Simulation summary

| formula | symmetry | case | theory | remark | calculated band gap [eV] | experiment |
|---|---|---|---|---|---|---|
| Ti₂ScN₃ | Immm, #71 | - | DFT-LDA | - | 0.00 | - |
| PuPd2Si2 | I4/mmm | (100) surface, 4.0 Å film | DFT (PBEsol) | not the ground state | 0.00 | - |
| Ga₄Eu (100) | I4/mmm, #139 | 6.5 Å thick | HSE06 hybrid DFT | - | 0.00 | - |
| tetragonal BaO2 | I4/mmm | (100) surface, 9.4 Å film | HSE12 | - | 3.09 | - |
| Sb2SeS3 | Cm | - | r²SCAN+D4 | - | 1.34 | - |
| WMnBaO₆ (11-20) | P312, #149 | 7.6 Å thick | PBEsol+DMFT | - | 1.17 | - |
| Sc2N | R-3m | (11-20) surface, 9.6 Å film | HSE06 hybrid DFT | - | 0.00 | - |
| SnGeSSe₃ | Cm, #8 | - | HSE06+D3(BJ) | - | 0.75 | - |
| pyrite-type MgTe₂ | Pa-3, #205 | - | revTPSS | - | 1.25 | - |
| vacancy-ordered double perovskite Cs₂TeCl₆ | - | - | MS2 | - | 2.87 | optical gap = 3.15 eV (powder, 300 K, UV-vis absorption) |
| IrBaGe | P2₁3, #198 | - | rev-vdW-DF2 | - | 0.00 | - |
| Ba4SbBr5 | C2/m | (110) surface, 19.0 Å film | r2SCAN meta-GGA | - | 1.77 | - |
| AlGa₃InP₅ | Imm2, #44 | - | HSE06 hybrid DFT | - | 2.11 | - |
| MoMnGaC | P-3m1 | (11-20) surface, 7.4 Å film | r²SCAN+rVV10 | - | 0.00 | - |
| In₃Ir₂Sc₃ (10-10) | P-62m, #189 | 12.8 Å thick | HSE06 hybrid DFT | - | 0.00 | - |
| Sc₆GeTe₅ (010) | C2/m, #12 | 6.1 Å thick | DFT (PBEsol) | - | 0.00 | - |
| Cs2Mg2Zn6As5P | Fmm2 | - | HSE06 hybrid DFT | - | 1.00 | - |
| InSb | P4₂/mnm, #136 | - | SCAN | - | 0.00 | InSb (cubic, F-43m): band gap = 0.18 eV (300 K) |
| TeO3 | C2/m | sheet, 3 layers | HSE06+D3 | - | 4.28 | bulk TeO3 (VF3-type rhombohedral (phase I, beta-TeO3), R-3c): band gap = 3.25 eV (powder) |
| Ti₂La₂O₇ (110) | C2/m, #12 | 5.8 Å thick | DFT (PBEsol) | - | 3.67 | bulk Ti2La2O7 (monoclinic perovskite, P21): band gap = 3.8 eV |
| RuMgO₄ | P2/c, #13 | - | r2SCAN meta-GGA | - | 0.00 | - |
| Ga5As4Sb | I-4m2 | (100) surface, 6.1 Å film | HISS | - | 0.72 | - |
| NiMnS₄ | C2/m, #12 | atomically thin sheet, 2-layer slab | MS-PBEl | doubtful: so small a gap may close between the k-points | 0.03 | - |
| Sn₄Au₃InSr₂ | P-4m2, #115 | - | r2SCAN meta-GGA | - | 0.00 | - |